First-principles data

[r2SCAN meta-GGA] Y5SiTe4 [#87], (001) facet (remark: on (001), N next to Y, H to Si and Y): ΔE‡_diss from NH3(g) (r²SCAN) = 0.09 eV, r2SCAN TS energy for NH3 dissociation relative to the gas-phase molecule and clean surface = 0.09 eV
[r2SCAN+rVV10] BaCaSi [P4/nmm]: modulus of rigidity = 18 GPa, elastic modulus (E) = 46 GPa
[r2SCAN meta-GGA] PtAg3 [Pm-3m]: volumetric mass density = 12.95 g/cm³, atomization energy per atom = 3.59 eV atom⁻¹, DOS at the Fermi level = 0.30 per eV per atom
[r2SCAN+rVV10] WCd7As16 [#23]: cell volume per atom = 24.2 Å³/atom
[r2SCAN meta-GGA] LiY9C6 [P-31m]: volumetric mass density = 4.21 g/cm³, decomposition energy (negative if stable) = 79 meV per atom, atomization energy per atom = 5.60 eV atom⁻¹, DOS at the Fermi level = 0.23 per eV per atom
[r2SCAN meta-GGA] Ca4Ti3O10 [Pbca], (001) surface: ionization potential = 4.57 eV
[HSE06 hybrid DFT] TiGe3Si8N16 [#6]: cell volume per atom = 11.1 Å³/atom
[r2SCANh] W8Sb16O47S [P1]: theoretical band gap including spin-orbit coupling = 2.14 eV, volumetric mass density = 6.68 g/cm³, decomposition energy (negative if stable) = 19 meV per atom
[r2SCAN+rVV10] RbReO4 [#88], (114) facet: γ_surf = 0.32 J/m²
[r2SCAN meta-GGA] Pt2Bi3 [#148], (11-20) facet: E_vac − EF = 4.09 eV
[r2SCAN+rVV10] Al4As2S3 [#36], (010) facet: γ_surf = 0.74 J/m²
[r2SCAN meta-GGA] Zr7Ni4Pd21 [P63/mmc]: bulk modulus B = 184 GPa
[r2SCAN meta-GGA] Ta2W4Mo3 [P4/nmm], dilute Cu solute: enthalpy of solution of Cu = 1.77 eV, E_sol(Cu) at the solubility limit = 1.77 eV
[r2SCAN+rVV10] Cs2GeSi [C2/c]: ΔEf = -0.25 eV atom⁻¹
[r2SCAN meta-GGA] GeSiB5 [C2]: theoretical direct gap Eg^dir = 2.12 eV
[HSE06 hybrid DFT] In3SbAsP [#8], carriers: electrons: min[E_CB2(k) − E_CB1(k)] for k near the CBM (HSE06, up to 5 eV) = 1.74 eV
[r2SCAN meta-GGA] Ba3Ag2O5 [#71]: modulus of rigidity = 43 GPa, elastic modulus (E) = 111 GPa
[r2SCAN meta-GGA] W7TcSi2 [P4/mmm]: ΔEf = -0.12 eV atom⁻¹
[r2SCAN meta-GGA] W5Re2Ge2 [I4/mmm]: volumetric mass density = 17.30 g/cm³, decomposition energy (negative if stable) = 100 meV per atom, atomization energy per atom = 6.87 eV atom⁻¹, DOS at the Fermi level = 0.51 per eV per atom
[r2SCAN meta-GGA] Nb3Ge [#123]: cell volume per atom = 17.6 Å³/atom [expt.: Nb3Ge (Pm-3n): volume = 17.25 Å³/atom (diffraction)]
[r2SCAN+rVV10] BaPbTe2 [#166], (10-11) facet: γ_surf = 0.46 J/m²
[r2SCAN meta-GGA] NiWN2 [#194]: ΔEf = -0.26 eV atom⁻¹
[r2SCAN+rVV10] ordered CdTe0.8S0.2 [#160], neutral Cd vacancy (VCd), Cd-rich: E_f = 2.42 eV
[r2SCAN meta-GGA] Hf2CuGaGe2 [#71]: ΔEf = -0.46 eV atom⁻¹
[r2SCAN meta-GGA] CuAl2SnSiAs5 [#8]: ΔEf = -0.28 eV atom⁻¹
[r2SCAN meta-GGA] ZnAu2SiSe4 [#82]: net magnetic moment μ = 0.00 Bohr magnetons per atom
[DD-r2SCANH with spin-orbit coupling] LiAgAu2Ti2O6 [Cmcm]: lowest direct band-to-band transition energy minus band gap in DD-r2SCANH = 0.12 eV
[r2SCAN meta-GGA] Heusler Ru2HfSn [Fm-3m]: modulus of rigidity = 123 GPa, elastic modulus (E) = 310 GPa
[r2SCAN+U] MgNiO2 [#12]: ΔEf = -2.15 eV atom⁻¹
[r2SCAN meta-GGA] Hf3ZrTi5 [#189]: cell volume per atom = 19.7 Å³/atom
[r2SCAN meta-GGA] Tl4Ru4O13 [#51]: bulk modulus B = 150 GPa
[r2SCAN meta-GGA] Ac3BiSe3 [R3c], neutral Se vacancy, Se-rich: E_f = 4.57 eV